Computed values

We ran GGA-PBEsol on AgInSn (#12) and found that its V/N is 24.1 Å³/atom. We ran mTASK on C7H10O5 (P21) and found that its calculated VBM–CBM gap is 6.22 eV. When K2H4CoS2O10 (P-1) is calculated with GGA-PBEsol, the unit cell dimension a is 5.323 Å, the b lattice parameter is 6.463 Å, the lattice parameter c is 7.340 Å, the crystallographic density Dx is 2.772 g/cm³ and the mean nearest-neighbour distance is 1.496 Å. When Sc2FeZn4Ge2 (#139) is calculated with r²SCAN, the V/N is 16.9 Å³/atom. We ran HSE on SrAsH (R3m) (-1.5% biaxial strain in the (0001) plane) and found that its optical absorption threshold at 10 per micron is 2.559 eV, its reflectivity at 589 nm is 23.01 %, its 589 nm refractive index is 2.844, its k at 589 nm is 0.002, its 193 nm refractive index is 2.348 and its k at 193 nm is 1.370. We ran r²SCAN on BaPtTeS6 (P-31m) and found that its crystallographic density Dx is 4.490 g/cm³, its mean nearest-neighbour distance is 2.527 Å, its unit cell dimension a is 6.324 Å and its lattice parameter c is 13.93 Å. When Co4PtPd2Ni3 (#99) (pressurized to 5 GPa) is calculated with r²SCAN, the V/N is 11.9 Å³/atom. When CH3Cl3Sn (#62) (pressurized to 3 GPa) is calculated with rVV10, the calculated minimum direct band gap is 3.100 eV. When ordered GeSe0.25Te0.75 (#6) (+1.6% axial strain along [100] at fixed cross-section) is calculated with LDA, the strain energy is 1.173 meV/atom, the axial stress under uniaxial loading (tensile positive) is 1.180 GPa and the hole effective mass (harmonic mean over directions) is 0.198 m_e. When ordered Sn0.5Ge0.5Se (#166) (uniaxial strain ε = +2% along [11-20]) is calculated with r²SCAN, the calculated VBM–CBM gap is 0.00 eV. We ran optB88-vdW on BaCu6As2 (#123) (remark: doubtful: it includes the strain energy of another functional's geometry) and found that its E_f is -0.28 eV per atom. When Ti3Cr2 (I4/mmm) is calculated with r²SCAN, the V/N is 14.7 Å³/atom. When Au2CdSiSeTe3 (P1) is calculated with vdW-DF-cx (remark: doubtful), the hole effective mass (harmonic mean over directions) is 0.813 m_e. We ran r²SCAN+D3(BJ) on δ-GaSe (P63mc) (+3% shear strain between [1-100] and [11-20]) and found that its hole effective mass (harmonic mean over directions) is 0.308 m_e, its strain energy is 2.690 meV/atom and its τ is 1.161 GPa. Measurements on GaSe (P63mc) find a hole mass of 1.33 m_e (film, 2 layers, in the basal plane, room-temperature ARPES). When Sr2Sc2O5 (#123) is calculated with r²SCAN, the optical absorption threshold at 10 per micron is 4.778 eV, the reflectivity at 589 nm is 11.86 %, the 589 nm refractive index is 2.050, the k at 589 nm is 0.000, the 193 nm refractive index is 2.723 and the k at 193 nm is 1.156. When Ni4Cu3In3 (#10) is calculated with GGA-PBEsol, the θD from elastic constants is 273.0 K. We ran r²SCAN on MgTi3C (#221) and found that its crystallographic density Dx is 3.892 g/cm³, its mean nearest-neighbour distance is 2.301 Å, its unit cell dimension a is 4.250 Å and its average distance from the Ti site to its 2 nearest neighbors is 2.125 Å. We ran rev-vdW-DF2 on MoSn2SSe5 (#156) and found that its E_f is -0.32 eV per atom. When AlSBr (P21/m) is calculated with rev-vdW-DF2, the E_f is -1.28 eV per atom. We ran MACE-MPA-0 (machine-learned potential) on Pt2PbSn (#43) and found that its bulk modulus is 101 GPa. We ran r²SCAN on MgPb2 (#62) and found that its V/N is 27.9 Å³/atom. We ran PET-OMat-S (machine-learned potential) on ScAgCuAl (F-43m) and found that its E_f is -0.34 eV per atom. We ran SevenNet-0 (machine-learned potential) on Cu3Fe7Ni2Pd2 (P4mm) and found that its C44 is 78.76 GPa, its Poisson's ratio (Hill) is 0.365, its longitudinal wave velocity of the polycrystalline aggregate is 5.187 km/s, its polycrystalline shear wave velocity is 2.392 km/s and its θD from elastic constants is 348.2 K. When Au8Cd3 (#12) (using the Au8Ag3 cell parameters) is calculated with AM05, the calculated VBM–CBM gap is 0.00 eV.